Calculated properties

Formula  Symmetry  Case  Functional  Remark  Result  experimental value
tetragonal ZrHfB2  P4/mmm, no. 123  -  GGA-PBEsol  -  bulk resistivity × MFP, basal plane 7.101 10⁻¹⁶ Ω m²; (ρλ)_c 7.158 10⁻¹⁶ Ω m²  -
cubic Ca3PCl3  Pm-3m, no. 221  +3% biaxial strain in the (001) plane, other dimensions held  HSE06@PBE  -  calculated E_gap 2.97 eV  -
trigonal AlCuAg  P3m1, no. 156  -  GGA-PBEsol  -  cell length a 2.806 Å; length of lattice vector c 6.395 Å; volumetric mass density 7.554 g cm⁻³; average distance from each atom to its closest neighbor 2.597 Å  -
rhombohedral TiSiC2  R3m, no. 160  -  WC  -  harmonic mean of the directional hole effective masses 1.362 m_e  -
trigonal AlGaP2  P3m1, no. 156  -  PET-OMAD-S (machine-learned potential)  -  elastic constant C44 35.27 GPa; Hill-averaged Poisson ratio 0.273; empirically predicted hardness HV 6.422 GPa; polycrystalline longitudinal sound velocity 6.481 km s⁻¹; transverse elastic wave velocity in the polycrystal 3.621 km s⁻¹; ΘD (elastic) 439.9 K  -
cubic strontium fluoride  Fm-3m, no. 225  -1.5% biaxial strain in the (110) plane  GGA-PBEsol  -  atomic volume 15.7 Å3/atom  unstrained SrF2 (Fm-3m): volume = 16.26 Å³/atom (diffraction)
antifluorite lithium telluride  -  at 3 GPa  HSE06  -  calculated minimum direct band gap 4.395 eV  -
trigonal Ge5Si  P3m1, no. 156  -  GGA-PBEsol  -  atomic volume 22.4 Å3/atom  -
Zr4C3N  Pm-3m  -  GGA-PBE  doubtful: it includes the strain energy of another functional's geometry  formation enthalpy -1.26 eV atom⁻¹  -
tetragonal Zn3Ni  P4/mmm, no. 123  -  LDA  -  atomic volume 12.3 Å3/atom  -
B2 PdCu  -  -  LDA  -  atomic volume 12.6 Å3/atom  volume = 13.34 Å³/atom (diffraction)
rutile tin dioxide  P42/mnm, no. 136  -3% biaxial strain in the (001) plane, other dimensions held  r²SCAN  -  strain energy per atom 34.27 meV/atom; mean in-plane normal stress in the tension-positive convention -15.72 GPa  -